| compound | space group | system | theory | remark | result | measured |
|---|---|---|---|---|---|---|
| 10H-silicon carbide | P3m1, #156 | - | r²SCAN | - | mass density 3.22 g/cm^3; decomposition energy (negative if stable) -299 meV/atom; cohesive energy Ec 6.44 eV/atom | SiC (mixed 4H and 6H, P63mc): density 3.21 g/cm³ (ceramic, sintered with 1.5 wt% C added, about 0.6 wt% O in powder); SiC (zincblende, F-43m): cohesive energy 6.15 eV per atom |
| LuNi | Pm-3m, #221 | - | r²SCAN | - | E_f -0.40 eV/atom | LuNi (phase not stated): formation enthalpy -95 kJ/mol, or -0.49 eV/atom (298 K, high temperature calorimetry) |
| SrHf8C2N8 | P2/m | interstitial He | r²SCAN | - | He-induced change in net cell magnetic moment (one atom added) 0.00 μB | - |
| Sc₁₀V₁₀C₁₉ | R-3m, #166 | - | r²SCAN | - | E_f -0.58 eV/atom | - |
| AgHgTeI | Pmma, #51 | (0 1 0) surface | r²SCAN+rVV10 | - | surface energy γ 0.29 J m-2 | - |
| KBa₇Bi₄Sc₄O₂₄ | P-43m, #215 | - | r²SCAN | - | mass density 6.77 g/cm^3; decomposition energy (negative if stable) 21 meV/atom; cohesive energy Ec 5.27 eV/atom; total DOS at the Fermi energy 0.36 per eV per atom | - |
| K2BeSiS4 | C2 | - | r²SCAN | - | total magnetic moment per atom 0.00 μB/atom | - |
| KBa₇Bi₂SbTe₃ | P2₁/m, #11 | neutral Vac_Te center | r²SCAN+rVV10 | - | M_tot(with vacancy) − M_tot(pristine) 0.00 μB | - |
| VRh₄Zn₅ | Cmmm, #65 | - | r²SCAN | - | mass density 9.82 g/cm^3; decomposition energy (negative if stable) 27 meV/atom; cohesive energy Ec 3.83 eV/atom; total DOS at the Fermi energy 0.26 per eV per atom | - |
| L12 MnPt₃ | Pm-3m, #221 | - | r²SCAN | - | average volume per atom 14.9 Å³/atom | volume 14.83 Å³/atom (diffraction) |
| CmZnPO | R-3m, #166 | - | HSE06 | - | calculated band gap Eg 1.85 eV | - |
| PtSnTe | Pbca, #61 | - | BEEF-vdW | - | average volume per atom 25.0 Å³/atom | - |
| Sn₃I₄Br₂ | Fdd2, #43 | - | r²SCAN | - | total magnetic moment per atom 0.00 μB/atom | - |
| KAl₄O₂N₃ | P-4m2, #115 | - | r²SCAN+rVV10 | - | total magnetic moment per atom 0.00 μB/atom | - |
| PtSnGe | P2₁, #4 | - | r²SCAN | - | compression modulus 96 GPa | - |
| CaMgBiI | P-3m1 | gap: HSE06, wavelength: 589, thickness: 500 | an independent-particle absorption spectrum (r²SCAN+rVV10, shifted to HSE06's gap) | - | calculated optical absorption edge minus bandgap 0.36 eV; refractive index at 589 nm 3.11; birefringence at 589 nm 0.211 | - |
| Ta₄AuC₃ | P6₃/mmc, #194 | - | r²SCAN | - | calculated band gap Eg 0.00 eV | - |
| Ba₂Ag₆As₅ | I4/mmm, #139 | - | r²SCAN | - | average volume per atom 22.8 Å³/atom | - |
| Ca₂Sc₅O₉ | C2/m, #12 | (3 1 1) surface | r²SCAN | - | E_vac − EF 2.60 eV | - |
| FeMoO₄ (iron(II) molybdate) | P-1, #2 | - | r²SCAN+U | - | largest atom-resolved magnetic moment 3.39 μB; μ0M 0.00 T; FM stabilisation energy against the most favourable competing order -8 meV per magnetic atom | - |
| Na₃C₂As | R-3m, #166 | - | r²SCAN | - | average volume per atom 19.6 Å³/atom | - |
| CeZr₂N₄ | Pnma, #62 | - | r²SCAN | - | elastic shear modulus 96 GPa; Young's modulus E 243 GPa | - |
| Bi₂Sc₃Hf₄N₆ | P-3m1, #164 | (0001) surface | r²SCAN | - | E_vac − EF 3.65 eV | - |
| Li₃Sr₄CuAs₄ | P6₃/mmc, #194 | (20-21) surface | r²SCAN+rVV10 | - | surface energy γ 0.87 J m-2 | - |
| Rb₅K₂Ag₈V₅O₂₀ | C2, #5 | - | r²SCAN+rVV10 | - | average volume per atom 16.1 Å³/atom | - |
| Y₄Ga₂O₉ | P2₁/c, #14 | - | HSE06 | - | calculated minimum vertical gap between the valence and conduction bands 5.36 eV; mass density 5.06 g/cm^3; decomposition energy (negative if stable) 21 meV/atom | - |
| Cs₅Ge₃ | C2, #5 | - | r²SCAN | the magnetic order is undecided | largest atom-resolved magnetic moment 0.03 μB; μ0M 0.00 T | - |
| MgGa₂SiAs₄ | I-42m, #121 | (1 0 2) surface | r²SCAN | - | ionization potential 5.32 eV | - |
| ScHf₂Ge₄VSe₁₂ | C2, #5 | - | r²SCAN+rVV10 | - | total magnetic moment per atom 0.00 μB/atom | - |
| Ba₃Ga₃VSi₂O₁₄ | P321, #150 | - | PBEsol | - | calculated band gap Eg 1.94 eV | - |
| TiSiS | P4/nmm, #129 | - | r²SCAN | - | elastic shear modulus 99 GPa; Young's modulus E 239 GPa | - |
| Sc3Hf4N8 | C2/m | - | r²SCAN | - | elastic shear modulus 168 GPa; Young's modulus E 403 GPa | - |